First-principles data

* TaTiN2 (P4/mmm), (001)-plane biaxial strain: +2.4%: DFT (LDA) (remark: without LO-TO splitting) maximum zone-center phonon frequency (no LO-TO splitting) 575 cm-1
* Cs4HfTiCl12 (R-3m), P = 8 GPa: DFT-PBEsol calculated band gap Eg 2.22 eV
* Ta2Co (I4/mcm), (001)-plane biaxial strain: +1%: EAM (force field) V/N 15.9 Å^3/atom; vs experiment: unstrained Ta2Co (I4/mcm): volume 15.49 Å³/atom (diffraction)
* H2Mg2SiO5 (Imm2): SCAN calculated minimum vertical band gap 5.252 eV
* HgZn3S3Se (P3m1), under uniaxial strain of +2% in the [1-100] direction: optB88-vdW calculated minimum vertical band gap 0.952 eV
* Rb2SiBrI5 (I4mm): B3LYP calculated band gap Eg 1.26 eV
* rock-salt yttrium bismuthide: DFT-PBEsol mass density 8.152 g/cc, mean NN distance 3.119 Å, unit cell dimension a 6.238 Å, mean distance d_avg of the 6 nearest atoms from the Bi site 3.119 Å; vs experiment: a = 6.256 Å (NaCl type)
* Pt2Ag2AlAs (P4mm): SCAN density of states within about 0.2 eV of the Fermi energy 0.527 states/eV per atom
* GeSiO4 (F-43m): SevenNet-0 (machine-learned potential) V/N 19.1 Å^3/atom
* InGaPAs (P3m1), [1-100], [11-20] shear strain component = +3.6%: DFT-PBE mean NN distance 2.499 Å, shortest P nearest-neighbour distance 2.462 Å, largest P–ligand distance in the first coordination shell 2.583 Å
* MnRh (Pm-3m): DFT-PBE V/N 13.9 Å^3/atom; vs experiment: volume 14.20 Å³/atom (diffraction)
* Ba2PbSnO6 (P4/mmm): SevenNet-l3i5 (machine-learned potential) Hill shear modulus 71.58 GPa, E_VRH 178.0 GPa, C11 222.1 GPa, C12 62.67 GPa, C13 62.95 GPa, C33 220.4 GPa